Computed values

Compound; Symmetry; Case; Theory; Remark; Result; lab value
ZnSO₄ (zinc sulfate); F-43m; -; GW (G0W0 from PBEsol); -; theoretical minimum vertical band gap 7.979 eV; -
gold silver indium antimonide AuAg₉InSb; Pm; -; MACE-MPA-0 (machine-learned potential); -; bulk modulus B_0 75 GPa; -
Ba2VSbO6; P4/mmm; -; MACE-MPA-0 (machine-learned potential); -; lowest zone-centre optic mode frequency (negative when imaginary) 83.06 cm^-1; -
TlGaSSe; P4/mmm; -; PBE; without LO-TO splitting; ω_max(Γ) 179 cm^-1; -
half-Heusler titanium cobalt antimonide; -; at 4 GPa; MACE-MPA-0 (machine-learned potential); -; average volume per atom 17 Å³/atom; -
CaI₂ (calcium iodide); Pnnm; -; LDA; doubtful: it includes the strain energy of another functional's geometry; ΔH_f -2.0 eV/atom; CaI2 (P-3m1): formation enthalpy -533.5 kJ/mol (single crystal, 298 K)
V-Mn-Ag compound VMnAg₅; Cm; under +2.25% shear between [010] and [001]; PET-OMat-S (machine-learned potential); not the ground state; "strain-induced change in total energy 1.524 meV atom⁻¹; stress in shear 1.258 GPa"; -
Mo₄S₇Se; Cm; +1% [010] uniaxial strain; r2SCAN+D3(BJ); -; "a-axis length 25.42 Å; lattice constant b 3.217 Å; c 5.500 Å; theoretical density 5.197 g/cc; average nearest-neighbor distance 2.407 Å; shortest S–neighbor distance in the first coordination shell 2.389 Å"; -
magnesium cadmium oxide MgCdO₂; P4/mmm; -; rSCAN; -; average volume per atom 12 Å³/atom; -
AlF₃ (aluminum fluoride); Pm-3m; (001)-plane biaxial strain: +1%; HSE06@PBE; -; theoretical minimum vertical band gap 10.74 eV; unstrained AlF3 (R-3c): band gap 11.0 eV (approximate value)
TiV; Cmmm; on the lattice of TiNb; LDA; -; net magnetization 0.0 μB per atom; -
TiNi (nitinol); P-6m2; at 7.5 GPa; PBEsol; -; "density of electronic states g(E) within roughly 0.2 eV on either side of the Fermi level 1.279 states/eV per atom; average Fermi velocity 2.402 10⁵ m/s"; -
anatase TiO2; I41/amd; +3% biaxial strain in the (100) plane, other dimensions held; HSE06; -; theoretical minimum vertical band gap 3.832 eV; unstrained TiO2 (anatase, I41/amd): smallest direct gap 3.98 eV (experiment quoted from earlier work)
WMo₃S₄Se₄; P3m1; under +5.4% shear between [11-20] and [1-100]; rev-vdW-DF2; -; theoretical minimum vertical band gap 0.514 eV; -
HfWSe2Te2; P2/m; -; r2SCAN; -; "theoretical density 8.127 g/cc; average nearest-neighbor distance 2.655 Å; a-axis length 6.305 Å; lattice constant b 3.631 Å; c 6.929 Å; lattice angle β of the conventional cell 92.71 °"; -
magnesium zinc oxide Mg₄Zn₃O₇; R-3m; -; rigid-ion Morse (force field); -; average volume per atom 9 Å³/atom; -